Simulation summary

AgBiSTe [R3m]; r2SCAN; volume: 26 Å³ per atom
trigonal barium gallium silicide BaGa2Si2 [P-3m1]; SCAN+rVV10; density of states within about 0.2 eV of the Fermi level: 0.189 states/eV per atom
ScInN2 [Pmmn], at 6 GPa; r2SCAN (remark: without LO-TO splitting); highest zone-center phonon: 604 cm⁻¹
K2MgZnSTe2 [Cm], on the lattice of K2ZnCdSTe2; DD-r2SCANH; computed smallest direct gap: 3.736 eV
tetragonal beryllium gallium aluminum selenide BeGaAlSe4 [I-4]; r2SCAN; lattice constant a: 5.426 Å; lattice constant c: 10.70 Å; density: 4.445 g/cm³; mean distance to the nearest neighbour: 2.298 Å
monoclinic CdIn2Te2Se2 [C2]; PET-OMat-S (machine-learned potential); volume: 34 Å³ per atom
wurtzite BeO [P6_3mc], uniaxial strain ∥ [0001]: -0.75%; B3PW91; computed band gap: 9.9 eV; vs measured: unstrained BeO (P63mc): band gap 10.6 eV
rhombohedral MgSc2GeO6 [R3]; r2SCAN (remark: doubtful); hole mass (harmonic mean over directions): 2.346 m_e
orthorhombic chromium phosphide CrP [Cmcm]; PBEsol+SOC; density of states within about 0.2 eV of the Fermi level: 0.955 states/eV per atom
monoclinic GaAl3As2Bi2 [Cm]; PET-OMAD-S (machine-learned potential); volume: 27 Å³ per atom
Ag3AlGa2O6 [C2/m], +2% uniaxial strain along [001], other dimensions held; r2SCAN; energy relative to the unstrained cell: 5.812 meV/atom; uniaxial stress, positive in tension: 7.804 GPa
trigonal Nb4S3Se2Te3 [P3m1]; SCAN (remark: doubtful: it includes the strain energy of another functional's geometry); formation energy: -0.8 eV per atom
tetragonal Sr4SSe3 [P4/mmm]; r2SCAN; volume: 30 Å³ per atom
rhombohedral In5As2Sb3 [R3m], +1.5% (11-20) biaxial strain, out-of-plane dimension fixed; PBEsol (remark: without LO-TO splitting); highest zone-center phonon: 197 cm⁻¹
trigonal Zn6Se5S [P31m]; HSE06; computed band gap: 2.6 eV
orthorhombic Ti3VCN [Imm2]; HISS; density of states within about 0.2 eV of the Fermi level: 0.272 states/eV per atom
Y3Sc2Al2N7 [I4/mmm]; HSE06; volume: 12 Å³ per atom
orthorhombic vanadium molybdenum phosphide VMoP2 [Pmc2_1], 2/2 superlattice; PBEsol; phonon-limited resistivity at 300 K: 18 μΩ cm
Sb2O2Se [I4/mmm]; r2SCAN (remark: doubtful: the gap is so narrow that the bands may be inverted); electron effective mass: 0.20 electron masses
Sc2TeS [R3m], +2% biaxial strain in the (11-20) plane; PBEsol; lowest optical phonon at the zone centre (negative if imaginary): 136.1 cm⁻¹
hexagonal Mg-Pd compound Mg5Pd [P-62m]; PET-MAD-S 1.6 (machine-learned potential); formation energy: -0.2 eV per atom
rhombohedral rubidium strontium thallium iodide RbSr2TlI6 [R3]; r2SCAN+SOC; volume: 49 Å³ per atom
Cd2HgSeTe2 [Cm]; PBEsol; volume: 32 Å³ per atom
Ti4Ta4SiGe3 [Amm2], +2.4% biaxial strain in the (100) plane; HSE06; computed band gap: 0.0 eV
monoclinic yttrium scandium oxide Y5Sc3O4 [C2]; PBEsol; longitudinal speed of sound in a polycrystal: 5.879 km/s; transverse speed of sound in a polycrystal: 3.346 km/s; elastic Debye temperature: 423.6 K
orthorhombic hafnium niobium nitride HfNb3N4 [Pmmm]; PBEsol; bulk modulus: 322 GPa
In8PAs5Sb2 [R3m]; PET-OMAD-S+D3(BJ) (machine-learned potential) (remark: metallic, and in good metals electrons carry most of the heat; the lattice part leaves out scattering by electrons, so may be too high); lowest optical phonon at the zone centre (negative if imaginary): 19.58 cm⁻¹; mean lattice thermal conductivity at 300 K: 4.997 W/(m K); lattice thermal conductivity across the c axis at 300 K: 5.564 W/(m K); lattice thermal conductivity along the c axis at 300 K: 3.865 W/(m K); mean lattice thermal conductivity at 300 K with a single isotope of each element: 5.004 W/(m K)
Ca2AgIn [P4/mmm]; PET-MAD-S 1.6 (machine-learned potential); bulk modulus: 40 GPa
B20 RuGe, uniaxial strain ∥ [001]: -2%; PET-OMat-S (machine-learned potential); energy relative to the unstrained cell: 2.353 meV/atom; uniaxial stress, positive in tension: -2.706 GPa
hexagonal nickel germanide Ni2Ge [P6_3/mmc], (11-20) biaxial strain, ε = +1%; PBEsol; lowest optical phonon at the zone centre (negative if imaginary): 93.98 cm⁻¹
ilmenite-type ZnSnO3 [R-3]; RS-DDH; computed smallest direct gap: 4.062 eV; vs measured: optical gap 3.7 eV (at an unstated temperature, by optical absorption)
Ca4Ag3AuP4 [Imm2]; mBEEF; volume: 21 Å³ per atom